Formula & Symmetry & System & Functional & Ionization potential (IP) [eV] & measured \\
\hline
wurtzite aluminum nitride & P6$_{3}$mc, no. 186 & (10$\bar{1}$0) slab, 10.8 Å film & LDA & 5.96 & AlN (P63mc): ionisation energy = 9.5 eV (air-exposed epitaxial film, unchanged after sputter and anneal, synchrotron ARUPS) \\
aragonite-type lead carbonate & - & (001) slab, 12.8 Å film & GGA-PBE & 5.90 & - \\
SnGe$_{4}$Si & Imm2, no. 44 & (010) slab, 6.2 Å film, hydrogen-capped & GGA-PBE & 4.48 & - \\
wurtzite ZnO & P63mc & (10-10) surface, 8.5 Å film & PBE+D4 & 5.81 & ionisation energy = 7.82 eV ((10-10) face) \\